We ran hybrid DFT (HSE06) on FrZnVF6 (space group Imma, orthorhombic) and found that its max abs(m) in V atomic spheres is 1.53 μ_B.
When NaTiF4 (space group Pbcn, orthorhombic) is calculated with hybrid DFT (HSE06), the max abs(m) in Ti atomic spheres is 0.70 μ_B.
When Mn3GeBr8 (space group R-3m) is calculated with hybrid DFT (HSE06), the max abs(m) in Mn atomic spheres is 4.57 μ_B.
When CuSO3 (space group C2/m, monoclinic) is calculated with hybrid DFT (HSE06), the max abs(m) in Cu atomic spheres is 0.72 μ_B.
We ran hybrid DFT (HSE06) on NaAgZr2F11 (space group P-1, triclinic) and found that its max abs(m) in Ag atomic spheres is 0.66 μ_B.
We ran hybrid DFT (HSE06) on TlMgFeCl5 (space group C2/c, monoclinic) and found that its max abs(m) in Fe atomic spheres is 3.51 μ_B.
When FeInO3 (space group R-3, rhombohedral) is calculated with hybrid DFT (HSE06), the max abs(m) in Fe atomic spheres is 4.03 μ_B and the max abs(m) in O atomic spheres is 0.18 μ_B.
We ran hybrid DFT (HSE06) on RbCuCl3 (space group P63/mmc, hexagonal) and found that its max abs(m) in Cu atomic spheres is 0.69 μ_B.
We ran hybrid DFT (HSE06) on NiSn(PO4)2 (space group P21/m) and found that its max abs(m) in Ni atomic spheres is 1.73 μ_B.
When Bi5Al2O12 (space group C2/m, monoclinic) is calculated with hybrid DFT (HSE06), the max abs(m) in O atomic spheres is 0.11 μ_B.
When NiTi2O5 (space group Cmcm, orthorhombic) is calculated with hybrid DFT (HSE06), the max abs(m) in Ni atomic spheres is 1.69 μ_B.
We ran hybrid DFT (HSE06) on MnPd2F8 (space group C2/c, monoclinic) and found that its max abs(m) in Mn atomic spheres is 3.26 μ_B and its max abs(m) in Pd atomic spheres is 0.37 μ_B.
We ran hybrid DFT (HSE06) on NiC2O4 (space group P21/c, monoclinic) and found that its max abs(m) in Ni atomic spheres is 1.72 μ_B.
When MnPaF6 (space group R-3) is calculated with hybrid DFT (HSE06), the max abs(m) in Mn atomic spheres is 4.28 μ_B and the max abs(m) in Pa atomic spheres is 0.81 μ_B.
When NH4V(HPO3)2 (space group Cmc21, orthorhombic) is calculated with hybrid DFT (HSE06), the max abs(m) in V atomic spheres is 1.55 μ_B.
We ran hybrid DFT (HSE06) on LaTiTeO6 (space group P-31c) and found that its max abs(m) in Ti atomic spheres is 0.17 μ_B and its max abs(m) in Te atomic spheres is 0.12 μ_B.
We ran hybrid DFT (HSE06) on Sr4Fe4O11 (space group Cmmm) and found that its max abs(m) in Fe atomic spheres is 3.90 μ_B and its max abs(m) in O atomic spheres is 0.13 μ_B. When it is measured, the ordered moment is 3.55 μB (orthorhombic oxygen-vacancy-ordered perovskite, powder, for Fe, neutron diffraction).
When Cu3WTe4 (space group P-43m, cubic) is calculated with hybrid DFT (HSE06), the max abs(m) in W atomic spheres is 0.66 μ_B.
We ran hybrid DFT (HSE06) on Cs2CrBr2Cl4 (space group Fmmm, orthorhombic) and found that its max abs(m) in Cr atomic spheres is 2.68 μ_B and its max abs(m) in Br atomic spheres is 0.27 μ_B.
When KBr2Cl4 (space group I-42d, tetragonal) is calculated with hybrid DFT (HSE06), the max abs(m) in Br atomic spheres is 0.16 μ_B and the max abs(m) in Cl atomic spheres is 0.10 μ_B.
We ran hybrid DFT (HSE06) on YCrTeO6 (space group P-31c) and found that its max abs(m) in Cr atomic spheres is 2.45 μ_B.
When YNi4Au3O12 (space group Im-3, cubic) is calculated with hybrid DFT (HSE06), the max abs(m) in Ni atomic spheres is 1.22 μ_B.
We ran hybrid DFT (HSE06) on Ce4PaO10 (space group I4/m, tetragonal) and found that its max abs(m) in Ce atomic spheres is 0.47 μ_B.
When Fe4Nb2O9 (space group Cc) is calculated with hybrid DFT (HSE06), the max abs(m) in Fe atomic spheres is 3.43 μ_B. Experiment gives Fe4Nb2O9 (antiferromagnetic, magnetic space group C2/c', P-3c1) an ordered moment of 3.52 μB (single crystal, for Fe, 5 K, single-crystal neutron diffraction).